First-principles data

We ran PBE+D3(BJ) on ZnPbSn2O6 (space group Cm) (remark: doubtful: it includes the strain energy of another functional's geometry) and found that its formation energy is -1.47 eV per atom.
When Nb5CN4 (space group R-3m) is calculated with PBEsol, the formation energy is -1.07 eV per atom.
When CrMoC2Te2 (space group P2/m) is calculated with PET-OMat-S (machine-learned potential), the formation energy is 0.74 eV per atom.
When Mn2CoPtNi12 (space group I4/mmm) is calculated with PBE (remark: doubtful: it includes the strain energy of another functional's geometry), the formation energy is -0.05 eV per atom.
We ran PBE on Sn2Si3CGe4 (space group R3m) (remark: doubtful: it includes the strain energy of another functional's geometry) and found that its formation energy is 0.41 eV per atom.
We ran PET-OMat-S (machine-learned potential) on SnBaSTe (space group Pmm2) and found that its formation energy is -0.98 eV per atom.
When IrOS (space group Cmmm) is calculated with PBE, the formation energy is -0.38 eV per atom.
When Cu2IrAg intermetallic (space group C2/m) is calculated with TPSS (remark: doubtful: it includes the strain energy of another functional's geometry), the formation energy is 0.24 eV per atom.
We ran revPBE+D3(BJ) on the indium aluminum telluride InAlTe3 (space group Cm) (remark: doubtful: it includes the strain energy of another functional's geometry) and found that its formation energy is -0.25 eV per atom.
We ran SevenNet-l3i5 (machine-learned potential) on KAs4O6I (space group P6/mmm) and found that its formation energy is -1.31 eV per atom.
We ran PBEsol on Ac3In intermetallic (space group P6_3/mmc) and found that its formation energy is -0.21 eV per atom.
We ran r2SCAN on Al2GaSb2As (space group Cm) (remark: doubtful: it includes the strain energy of another functional's geometry) and found that its formation energy is -0.33 eV per atom.
We ran MACE-MPA-0+D3(BJ) (machine-learned potential) on In8P3As5 (space group P2) and found that its formation energy is -0.18 eV per atom.
We ran LDA on the lead tin sulfide PbSn4S5 (space group I4/mmm) and found that its formation energy is -0.51 eV per atom.
We ran RPBE on Co3SeSn2Te (space group R3m) (remark: doubtful: it includes the strain energy of another functional's geometry) and found that its formation energy is 0.02 eV per atom.
When platinum monosilicide (space group Fm-3m) is calculated with PBE, the formation energy is -0.32 eV per atom. In the lab, PtSi (Pnma) shows a formation enthalpy of -120 kJ/mol (298.15 K).
We ran r2SCAN on cubic Laves phase Co2Ti (remark: doubtful: it includes the strain energy of another functional's geometry) and found that its formation energy is -0.25 eV per atom.
When cadmium tin diarsenide (space group Aem2) is calculated with LDA, the formation energy is -0.06 eV per atom. As measured, CdSnAs2 (I-42d) has a formation enthalpy of -60.7 kJ/mol.
When In2AsP (space group P-4m2) is calculated with vdW-DF, the formation energy is 0.13 eV per atom.
When Al8C3Sn3 (space group C2/m) is calculated with r2SCAN (remark: doubtful: it includes the strain energy of another functional's geometry), the formation energy is 0.21 eV per atom.
We ran PBEsol on the silver thallium selenide AgTlSe2 (space group P3m1) and found that its formation energy is -0.10 eV per atom.
When KBiHfTiO6 (space group F-43m) is calculated with PBEsol, the formation energy is -2.55 eV per atom.
We ran revPBE on the sodium lanthanum zirconium oxide NaLaZr2O6 (space group Fm-3m) (remark: doubtful: it includes the strain energy of another functional's geometry) and found that its formation energy is -2.88 eV per atom.
When PbCdS2 (space group R-3m) is calculated with LDA, the formation energy is -0.68 eV per atom.
When Al2AsBi (space group P3m1) is calculated with LDA+SOC, the formation energy is -0.11 eV per atom.
We ran PBEsol on the hafnium zirconium oxide Hf2Zr3O10 (space group I4/mmm) and found that its formation energy is -3.56 eV per atom.
We ran revPBE on the tungsten molybdenum oxide WMoO6 (space group P4mm) and found that its formation energy is -2.05 eV per atom.
We ran PBE+D3(BJ) on the calcium strontium tin fluoride Ca2SrSnF8 (space group P4mm) and found that its formation energy is -3.34 eV per atom.
When Nd2Fe12Ga5 intermetallic (space group R-3m) is calculated with PBE, the formation energy is -0.06 eV per atom.
We ran PBE on GaAlAsSb (space group Pmm2) and found that its formation energy is -0.26 eV per atom.
We ran PBE on AlBAsSb (space group R3m) and found that its formation energy is 0.03 eV per atom.
When the tin silicide Sn5Si7 (space group Cm) is calculated with RPBE (remark: doubtful: it includes the strain energy of another functional's geometry), the formation energy is 0.18 eV per atom.